LiThCu₄ (F-43m, No. 216)
functional: r2SCAN
formation energy: -0.12 eV per atom

Pb2Mn2CrO9 (P-1)
functional: r2SCAN+U
formation energy: -1.73 eV per atom

CaAl2Si2-type BaMg₂As₂ (P-3m1, No. 164)
functional: r2SCAN
formation energy: -1.16 eV per atom

Cs₂Sr₃Cl₈ (C2/m, No. 12)
functional: r2SCAN+rVV10
formation energy: -2.69 eV per atom

Ca₃PdAs₂ (Pnma, No. 62)
functional: r2SCAN+rVV10
formation energy: -1.22 eV per atom

1T-ZrTe2 (P-3m1)
functional: rVV10
formation energy: -0.83 eV per atom
experiment: formation enthalpy = -294.1 kJ/mol, or -1.016 eV/atom (powder, 298.15 K, fluorine combustion calorimetry)

CaZn₂As₂ (P-3m1, No. 164)
functional: HSE06+D3
formation energy: -0.80 eV per atom

β-SrBr2 (Fm-3m)
functional: r2SCAN
formation energy: -2.41 eV per atom
experiment: SrBr2 (P4/n): formation enthalpy = -171.7 kcal/mol, or -2.482 eV/atom (298 K)

MnAu₂ (I4/mmm, No. 139)
functional: r2SCAN
formation energy: -0.30 eV per atom

YNbGe (P4/nmm, No. 129)
functional: r2SCAN+rVV10
formation energy: -0.77 eV per atom

LaNi2As2 (P4/nmm)
functional: r2SCAN
formation energy: -0.93 eV per atom

rhodium sesquioxide(II)
functional: r2SCAN
formation energy: -0.89 eV per atom
experiment: Rh2O3 (phase not stated): formation enthalpy = -91.5 kcal/mol (298 K)

Mg2SeS (R-3m)
functional: r2SCAN+rVV10
formation energy: -1.57 eV per atom

TlY₃N₂ (P6₃/mmc, No. 194)
functional: HSE06
formation energy: -1.35 eV per atom

Th2S3-type titanium sesquioxide (Pnma, No. 62)
functional: r2SCAN+U
formation energy: -3.08 eV per atom
experiment: Ti2O3 (trigonal, R-3c): formation enthalpy = -1521 kJ/mol (298 K)

LiYS₂ (R-3m, No. 166)
functional: r2SCAN+rVV10
formation energy: -2.14 eV per atom